Calculated properties

crystal; symmetry; method; result; experimental value
silicon carbide (SiC); Cmc21, no. 36; DFT (r2SCAN); volume per atom 10.7 Å^3/atom; SiC (R3m): volume = 10.34 Å³/atom (diffraction)
ytterbium hexaboride (YbB6); Pm-3m, no. 221; DFT (r2SCAN); "density 5.69 g/cm^3; energy relative to the most stable decomposition products -70 meV atom⁻¹; E_coh 6.09 eV/atom; DOS(E_F) 0.25 per eV per atom"; density = 5.57 g/cm³ (cubic)